| compound | symmetry | case | theory | bulk modulus [GPa] | lab value |
|---|---|---|---|---|---|
| β-cristobalite-type germanium(IV) oxide | I-42d | - | DFT (LDA) | 26 | GeO2 (P42/mnm): bulk modulus 247 GPa (powder, diamond-anvil X-ray diffraction) |
| Ca2AlSbO6 | Fm-3m | - | MACE-MPA-0 (machine-learned potential) | 162 | - |
| PtAl | R-3m | on the lattice of PtCu | SevenNet-l3i5 (machine-learned potential) | 268 | - |
| Sr2AuO2I | R-3m | - | SevenNet-l3i5 (machine-learned potential) | 46 | - |
| Fe7Ni | I4/mmm | - | DFT-r2SCAN | 187 | - |
| VCuAl | P4/nmm | - | PET-OMAD-S (machine-learned potential) | 137 | - |
| Hf2Ti2NbN5 | R-3m | - | DFT-PBEsol | 289 | - |
| Ba4SbAsBr2 | I-4m2 | fixed Sr4SbAsBr2 cell | DFT-PBEsol | 50 | - |
| cadmium orthogermanate (Cd2GeO4) | Pbam | - | DFT-r2SCAN | 174 | - |
| Ca2PH | P4/nmm | - | DFT-PBEsol | 55 | - |
| Ti4PbSiN2 | P2/m | - | DFT-PBEsol | 153 | - |
| FeAu | P4/mmm | - | EAM (force field) | 158 | - |
| TiZnIn | P6_3/mmc | - | DFT-HSE06 | 104 | - |
| Nb3TiGe2Sn2 | P3m1 | - | DFT-PBEsol | 130 | - |
| YAu2Cu3O6 | C2/m | - | MACE-MPA-0 (machine-learned potential) | 79 | - |
| V7Cu | Im-3m | - | BEEF-vdW | 179 | - |
| Sr2TiIrO6 | C2/m | on the lattice of Sr2HfIrO6 | DFT-r2SCAN | 139 | - |
| Hf2TiPd2Ni2Sb4 | Pm | - | PET-OMat-S (machine-learned potential) | 102 | - |
| Ni3AuS | Pm-3m | - | DFT-PBEsol | 161 | - |
| AlB2-type niobium diboride | - | - | rev-vdW-DF2 | 287 | - |
| Cs2ThCl6 | Fm-3m | - | DFT-PBEsol | 10 | - |
| Ca2AlGaSn2H2 | P3m1 | - | MACE-MPA-0 (machine-learned potential) | 43 | - |
| Ag4Cl2IBr | Ama2 | - | PET-MAD-S 1.6 (machine-learned potential) | 24 | - |
| Hg2GeSe4 | I-42m | - | PET-OMAD-S (machine-learned potential) | 27 | - |